DFT results

With HSE06, we obtain for orthorhombic Al3InP4 [Amm2, orthorhombic] a V/N of 21.7 A^3/atom. Calculations on triclinic CH3N3O2S [P-1, triclinic] with SG4 yield a calculated bandgap energy of 4.13 eV. With r2SCAN+D3(BJ), we obtain for Bi2AsSe2 [C2/m] a mean radius of the first coordination shell around the bismuth site of 2.863 angstrom. With r2SCAN, we obtain for tetragonal Al2InTlPo4 [I422, tetragonal] a calculated bandgap energy of 0.22 eV. Calculations on rhombohedral Ge2SiC [R-3m, rhombohedral] (at 1 GPa) with rev-vdW-DF2 yield a density of states N(E) averaged over approximately EF ± 0.2 eV of 0.237 states/eV per atom. Calculations on trigonal Cu5Pt4Co3 [P3m1, trigonal] with PBEsol yield a density of states N(E) averaged over approximately EF ± 0.4 eV of 0.753 states/eV per atom, a spin polarization near the Fermi level of -33.32 %, a GH of 80.10 GPa, a modulus of elasticity (Hill average) of 214.1 GPa, a C11 of 382.8 GPa and a C12 of 168.6 GPa. With PBEsol, we obtain for triclinic Y4N2STeSe [P-1, triclinic] (P-1 order with 60% unlike pairs) a calculated bandgap energy of 1.13 eV. Calculations on AgNCO [P21/m] with HSE06+D3 (remark: doubtful: it relaxed to a cell whose proportions differ from the given one's by over 8%) yield a calculated bandgap energy of 3.59 eV. With r2SCAN-L, we obtain for monoclinic RuAsSe [P21, monoclinic] (+1% biaxial strain in the (001) plane) a V/N of 18.3 A^3/atom. With r2SCAN, we obtain for 2H-Si (+2.25% shear strain between [11-20] and [0001]) (remark: doubtful) a me* of 0.27 m0. Measurements on unstrained Si (Fd-3m) find an electron mass of 0.26 mₑ (a conductivity mass). Calculations on trigonal Sn2Ag3Ni6Pd [P-3m1, trigonal] (on the lattice of PdNi6Cu3Sn2) with r2SCAN yield a mean nearest-neighbour (NN) spacing of 2.513 angstrom and a mean radius of the first coordination shell around the silver site of 2.670 angstrom. With WC, we obtain for B1 InN (-2.4% biaxial strain in the (001) plane) (remark: without LO-TO splitting) a highest optical phonon frequency at Γ of 361 cm-1. Measurements on InN (F-43m) find a highest zone-centre phonon of 457 cm⁻¹ (film, Raman scattering).